* rhenium hexachloride (space group #148): SCAN (remark: doubtful: the run may have ended in a false, metastable or unconverged electronic or spin state) magnetization M 0.00 Bohr magnetons per atom
* AuVO2 (space group #166): rVV10 density of states within about 0.2 eV of the Fermi energy 0.421 states/eV per atom, average vF 3.005 10⁵ m/s, spin polarization ratio near the Fermi energy 72.70 %, maximum local spin moment 0.766 μB
* GaAl5N5P (space group #156): PET-OMAD-S (machine-learned potential) heat of formation -1.13 eV per atom
* MoMn3O8 (space group #10), -2% (001) biaxial strain: DFT (PBE) (remark: doubtful) density of states within about 0.4 eV of the Fermi energy 0.349 states/eV per atom, spin polarization ratio near the Fermi energy -13.36 %
* Cd2FeClBr5 (space group #156), -2.25% (0001) biaxial strain: PBE+rVV10L magnetization M 0.44 Bohr magnetons per atom
* ordered Sn0.25Si0.25Ge0.5 (space group #122), uniaxial strain ∥ [001]: +2%: DFT (PBE) volume 25.8 A^3/atom
* gamma''-iron mononitride, -1.2% (001) biaxial strain: DFT (PBE) volume 9.5 A^3/atom [experiment: unstrained FeN (F-43m): volume = 9.99 Å³/atom (diffraction)]
* Zn5S4Se (space group R3m), +1% uniaxial strain along [0001]: PET-OMat-S (machine-learned potential) E_strain 0.695 meV/atom, uniaxial stress (+ tensile, − compressive) 1.088 GPa
* RuCo2NiSi8 (space group #10), +0.5% (001) biaxial strain: DFT (PBEsol) longest Co bond length in the first coordination shell 2.340 Å, out-of-plane strain ε⊥ for the (001) orientation -0.493 %
* Bi4O3S3 (space group #10): hybrid DFT (HSE06) calculated Eg (direct) 1.215 eV
* La2CuTiO6 (space group #225): DFT (PBEsol) density of states within about 0.2 eV of the Fermi energy 0.224 states/eV per atom, spin polarization ratio near the Fermi energy -95.06 %, maximum local spin moment 0.612 μB
* NbMoN2 (space group #164), +2% (11-20) biaxial strain: DFT (PBEsol) out-of-plane strain ε⊥ for the (11-20) orientation -1.503 %